PBEsol predicts that Ag2InSn (space group P4/mmm) (+3% biaxial strain in the (001) plane) (remark: doubtful) has an average band velocity magnitude at E_F of 10.55 10⁵ m/s and an E_strained − E_unstrained of 8.520 meV per atom.
MACE-MPA-0 (machine-learned potential) gives TiNbN2 (space group No. 25) (remark: without LO-TO splitting) a maximum zone-center phonon frequency (no LO-TO splitting) of 554 cm^-1.
HSEsol predicts that ordered InP0.6As0.4 (space group No. 160) has a calculated min. direct gap of 0.554 eV. Measurements on InP0.6As0.4 (alloy, F-43m) find a band gap of 0.93 eV (film, 4 K, photoluminescence).
MACE-MPA-0 (machine-learned potential) gives Mn2Pt3Ni3 (space group No. 99) (remark: without LO-TO splitting) a maximum zone-center phonon frequency (no LO-TO splitting) of 243 cm^-1.
GFN1-xTB (tight binding) gives α-Si3N4 (space group P31c) (+1% biaxial strain in the (0001) plane, other dimensions held) an electron effective mass m* of 0.87 mₑ. Measurements on Si3N4 (amorphous) find an electron mass of 0.5 m_e (film, approximate value).
r2SCAN predicts that LaGa2 (space group No. 191) has an average DOS within approximately ±0.2 eV of the Fermi level of 0.448 states/eV per atom and an average band velocity magnitude at E_F of 5.201 10⁵ m/s.
PBEsol predicts that Li4ZrS3O (space group No. 36) has an electron effective mass m* of 1.72 mₑ.
GFN1-xTB (tight binding) predicts that Ga5AlN6 (space group No. 8) (-1.2% biaxial strain in the (001) plane) has a volume per atom of 12.7 Å³/atom.
PBE gives Pb3Si2C (space group No. 119) a calculated E_g of 0.00 eV.
PBE gives an isolated sheet of yttrium chloride (YCl3) (+0.75% biaxial strain in its plane) an electron affinity χ of 3.24 eV.
PBE predicts that Ag2CuSn (space group No. 6) (+3.6% uniaxial strain along [010]) has an a-axis lattice constant of 5.097 Å, a cell parameter along the b axis of 4.838 Å, a c lattice constant of 5.862 Å, a D_calc of 9.145 g/cm³, an average nearest-neighbour interatomic distance of 2.837 Å and a minimum first-shell distance around Ag of 2.805 Å.
PBE gives Mg4ScNbO8 (space group I-4) (remark: doubtful) a directional harmonic mean hole mass ⟨1/m_h*⟩⁻¹ of 5.545 mₑ.
optB88-vdW gives TiMo3N2 (space group No. 44) (+0.75% shear strain between [010] and [100]) an average DOS within approximately ±0.2 eV of the Fermi level of 0.379 states/eV per atom.
r2SCAN gives CGeSi14 (space group P-4m2) a D_calc of 2.646 g/cm³, an average nearest-neighbour interatomic distance of 2.217 Å, an a-axis lattice constant of 7.526 Å, a c lattice constant of 5.296 Å and an average distance from the C site to its 4 nearest neighbors of 1.996 Å.
PBE gives TiMoCoAl (space group Pmmm) (+1.5% biaxial strain in the (010) plane) (remark: without LO-TO splitting) a maximum zone-center phonon frequency (no LO-TO splitting) of 367 cm^-1.
LDA predicts that MnCo2 (space group No. 164) has a calculated E_g of 0.00 eV.
PBE gives TaNbO5 (space group No. 12) a volume per atom of 14.1 Å³/atom.
GFN1-xTB (tight binding) predicts that trititanium pentoxide (Ti3O5) (space group No. 12) (-1% biaxial strain in the (100) plane) has an average DOS within approximately ±0.4 eV of the Fermi level of 0.841 states/eV per atom, an E_strained − E_unstrained of 0.925 meV per atom and an average in-plane stress (tensile positive) of -2.236 GPa.
revTPSS gives GeBr4 (space group P21/c) (at 1 GPa) (remark: doubtful) an electron effective mass m* of 0.82 mₑ.
r2SCAN predicts that NaAuBr2 (space group R-3m) (remark: doubtful) has a directional harmonic mean hole mass ⟨1/m_h*⟩⁻¹ of 1.069 mₑ.
HSE06+D3(BJ) gives 15R-SiC (space group R3m) a calculated E_g of 2.90 eV. In experiments on it, the band gap is 3.0 eV (15R, indirect).
LDA predicts that ordered Mg0.5Zn0.5GeO3 (space group No. 146) (on the lattice of MgZnSn2O6) has an electron effective mass m* of 0.21 mₑ.
optB88-vdW predicts that Mn2RhCoGe2 (space group No. 187) has an average DOS within approximately ±0.2 eV of the Fermi level of 0.700 states/eV per atom, a spin polarization near the Fermi level of -11.09 % and a maximum spin magnetic moment on a single atom of 2.723 Bohr magnetons.
r2SCAN gives CsRb2Fe2F9 (space group No. 194) a magnetic moment per atom of 0.71 μ_B/atom.